Simulation summary

orthorhombic tridymite (silica) in C2221, orthorhombic | revTPSS | volume: 15.7 Å3/atom; vs measured: volume 15.08 Å³/atom (diffraction)
Bi2O6SnZn in R3, rhombohedral | GGA-PBE | enthalpy of formation: -1.25 eV atom⁻¹
LaNbSi2 in Pmn21, on the lattice of ScNbSi2 | GGA-PBE | average distance from each atom to its closest neighbor: 2.514 Å | average distance from the La site to its 7 nearest neighbors: 2.894 Å
Mg3SeTe2 in I-4m2, tetragonal | DFT-LDA (remark: without LO-TO splitting) | highest Γ-point phonon frequency: 306 1/cm
Al2In2N5Y in Cm, monoclinic | GGA-PBE | enthalpy of formation: -0.72 eV atom⁻¹
Cl6Cs2GaLi in Fm-3m, cubic | GGA-PBEsol | K_0: 26 GPa
BaCd10La in Pmmm, orthorhombic | GGA-PBEsol | volume: 24.9 Å3/atom
O6PbSn2Sr in P4/mmm, tetragonal | r²SCAN | unit cell dimension a: 4.068 Å | cell parameter along the c axis: 8.137 Å | ρ_calc: 7.749 g/cm3 | average distance from each atom to its closest neighbor: 2.199 Å
LiO5Ta2 in Cmcm, orthorhombic | RPBE (remark: doubtful: it includes the strain energy of another functional's geometry) | enthalpy of formation: -2.28 eV atom⁻¹
Ca3VO4 in Pm-3m | revPBE | theoretical energy gap: 1.43 eV
zinc germanium nitride in R3m, rhombohedral, +2% [0001] uniaxial strain | MACE-MPA-0+D3(BJ) (machine-learned potential) | strain-induced change in total energy: 4.116 meV/atom | tension-positive uniaxial stress: 5.630 GPa
AlB3Ga2N6 in Amm2, orthorhombic, at 3 GPa | PBE+D3(BJ) | volume: 10.7 Å3/atom